| crystal | space group | method | compression modulus [GPa] | expt. |
|---|---|---|---|---|
| Cl9Cr2Cs3 | P63/mmc | r2SCAN+U+rVV10 | 16 | - |
| Co2YZnZr | Imm2 | DFT (r2SCAN) | 111 | - |
| Al5NbSc6 | Immm | DFT (r2SCAN) | 85 | - |
| FePd2 | Immm | DFT (r2SCAN) | 175 | - |
| monostrontium ruthenate | P21/m | DFT (r2SCAN) | 136 | SrRuO3 (Pnma): bulk modulus 171.5 GPa (polycrystal, speeds of sound) |
| cadmium tin diarsenide | P-4m2 | r2SCAN+rVV10 | 58 | - |
| In2RhYb | Cmcm | DFT (r2SCAN) | 83 | - |
| Ba2Cu2La2O11Ti2 | P4/mmm | DFT (r2SCAN) | 146 | - |
| Co6Fe5Ge | Immm | DFT (r2SCAN) | 197 | - |
| C2Hf3N2Nb | R-3m | DFT (r2SCAN) | 272 | - |
| IrPd2Ru | R3m | DFT (r2SCAN) | 253 | - |
| WP4O12 | C2/c | r2SCAN+U | 54 | - |
| vanadium(III) metaphosphate | Cc | r2SCAN+U | 59 | - |
| Cl2Cu2O6SrTe2 | P21 | DFT (r2SCAN) | 51 | - |
| AgPd3Sn4Y2 | P-4m2 | DFT (r2SCAN) | 99 | - |
| PdAu2 | I4/mmm | DFT (r2SCAN) | 164 | - |